Crystal, Symmetry, Theory, Calculated E_gap [eV], experimental value
CdAl2S4, P-42m, HSE06, 3.5, "CdAl2S4 (I-4): band gap = 3.82 eV (single crystal, 295 K, transmittance and reflectance)"